DFT results

PET-OMat-S (machine-learned potential) gives HfWSi3C5 [P3m1, No. 156] a volume of 12.1 Å³ per atom. BEEF-vdW gives SnPTe3 [Pm, No. 6] (Pm-ordered, unlike-pair fraction 50%) a near-Fermi-level density of states (DOS, window half-width ≈ 0.4 eV) of 0.331 states/eV per atom. r²SCAN+rVV10 gives MnCo [Pnma, No. 62] a near-Fermi-level density of states (DOS, window half-width ≈ 0.2 eV) of 0.957 states/eV per atom. LDA (VWN) gives ZrHfSe2Te2 [P-3m1, No. 164] a near-Fermi-level density of states (DOS, window half-width ≈ 0.2 eV) of 0.277 states/eV per atom. PET-OMat-S (machine-learned potential) gives A15 AuZr3 ((111) in-plane biaxial strain of +3%, no out-of-plane cell relaxation) an energy relative to the unstrained structure of 29.73 meV/atom and a ⟨σ∥⟩ (tension positive) of 7.158 GPa. PBEsol+D3(BJ) predicts that C12H9NOS2 [P21/c, No. 14] (at a pressure of 2 GPa) has an electron effective mass m* of 3.68 m0. HSE12s gives Al2PtEu [R-3m, No. 166] a near-Fermi-level density of states (DOS, window half-width ≈ 0.2 eV) of 0.406 states/eV per atom, a spin polarization around the Fermi energy of 45.61 %, a largest on-site spin moment of 7.165 μB and a relative energy vs. the Cmcm polymorph of 64.16 meV/atom. rVV10 gives SnHfSeTe3 [Pm, No. 6] a wavenumber of the lowest-lying optical phonon at the Brillouin zone centre (negative if imaginary) of 37.60 cm-1. r²SCAN+D3(BJ) predicts that NbWS3Se [P3m1] has a near-Fermi-level density of states (DOS, window half-width ≈ 0.4 eV) of 0.369 states/eV per atom, a Voigt–Reuss–Hill shear modulus of 32.92 GPa, an E_Hill of 82.87 GPa, a second-order elastic constant C11 of 206.1 GPa, a second-order elastic constant C12 of 61.84 GPa and a second-order elastic constant C13 of 8.79 GPa. PBEsol predicts that PbCu7 [Fm-3m, No. 225] has a volume of 13.1 Å³ per atom. PBEsol gives zinc blende ZnSe [F-43m, No. 216] a volume of 22.4 Å³ per atom. When ZnSe (F-43m) is measured, the volume is 22.55 Å³/atom (diffraction). r²SCAN+rVV10 gives LaCoGe6 [P4/mmm] a volume of 19.0 Å³ per atom. TM gives CsIBr6 [C2/m, No. 12] a relative energy vs. the P-1 polymorph of 50.89 meV/atom. HSE06 gives GaAgY [C2/m, No. 12] an elastic-constant Debye temperature TD of 300.6 K. N12 gives La [I4/mmm, No. 139] a near-Fermi-level density of states (DOS, window half-width ≈ 0.4 eV) of 2.121 states/eV per atom and a frequency of the highest optical mode at Γ in the computed cell of 121.0 cm-1. PBEsol predicts that V5Zn2Al [I4/mmm] has a volume of 13.2 Å³ per atom. HSE06 gives BaSrPbF6 [Imm2] (+2% uniaxial strain along [100]) a computed energy gap of 6.36 eV. PBEsol gives CrPt2Cd [P4/mmm] a near-Fermi-level density of states (DOS, window half-width ≈ 0.4 eV) of 0.705 states/eV per atom and a largest on-site spin moment of 2.070 μB. rVV10 gives C10Br8N2 [P21/c] (at 2 GPa) a volume of 18.2 Å³ per atom. PBEsol predicts that NiCuCo4Ru6 [P3m1, No. 156] has a net magnetic moment μ of 0.57 μB per atom. r2SCAN gives In2Au3Pd2 [C2/m, No. 12] an enthalpy of formation of -0.34 eV per atom. PBEsol predicts that Ba4Co [Pm-3m] (remark: without LO-TO splitting) has a maximum zone-center phonon frequency (no LO-TO splitting) of 94 cm-1. r2SCAN predicts that RuMo [Pm-3m, No. 221] (remark: doubtful: the cell is unstable against strain in DFT) has a second-order elastic constant C11 of 215.2 GPa, a second-order elastic constant C12 of 297.4 GPa and a second-order elastic constant C44 of 109.6 GPa. N12 predicts that Al3CuSc2 [P3m1, No. 156] (lattice parameters set to Sc2CuGa3 values) has a near-Fermi-level density of states (DOS, window half-width ≈ 0.2 eV) of 0.503 states/eV per atom. rSCAN predicts that Pt4CuAl5 [P4/mmm] (remark: doubtful: it includes the strain energy of another functional's geometry) has an enthalpy of formation of -0.82 eV per atom. r2SCAN gives HfS [I41md, No. 109] a unit-cell edge length a of 3.392 Å, a unit cell dimension c of 11.83 Å, a theoretical density of 10.28 g/cc and a nearest-neighbor distance averaged over all atoms of 2.593 Å. PBEsol gives Au5PS4Cl2 [Cm, No. 8] (remark: doubtful) an electron effective mass m* of 0.44 m0. SOGGA gives NbSi6C3Ge4 [R3m, No. 160] (remark: doubtful: it includes the strain energy of another functional's geometry) an enthalpy of formation of 0.32 eV per atom. r2SCAN gives cubic perovskite ZrBaO3 (biaxial ε∥ = -1%, (110) plane) a theoretical density of 6.259 g/cc, a nearest-neighbor distance averaged over all atoms of 2.261 Å, a minimum first-shell coordination distance d_min of Zr of 2.082 Å, a first-shell Zr bond distance (max.) of 2.099 Å and a (110) out-of-plane strain of 0.676 %. When unstrained ZrBaO3 (cubic perovskite, Pm-3m) is measured, the density is 6.23 g/cm³ (theoretical density). PBEsol predicts that Hf3NbO8 [Cmmm] (+1.5% uniaxial strain along [010]) has a computed energy gap of 0.00 eV. PET-OMat-S (machine-learned potential) gives AlScSi2 [P-3m1, No. 164] (lattice parameters set to YAlSi2 values) a Voigt–Reuss–Hill shear modulus of 21.32 GPa, an E_Hill of 56.91 GPa, a second-order elastic constant C11 of 100.2 GPa, a second-order elastic constant C12 of 65.29 GPa, a second-order elastic constant C13 of 31.18 GPa and a second-order elastic constant C33 of 76.76 GPa. HSE06 gives MnPd [P4/mmm] (remark: not the ground state) a net magnetic moment μ of 2.42 μB per atom.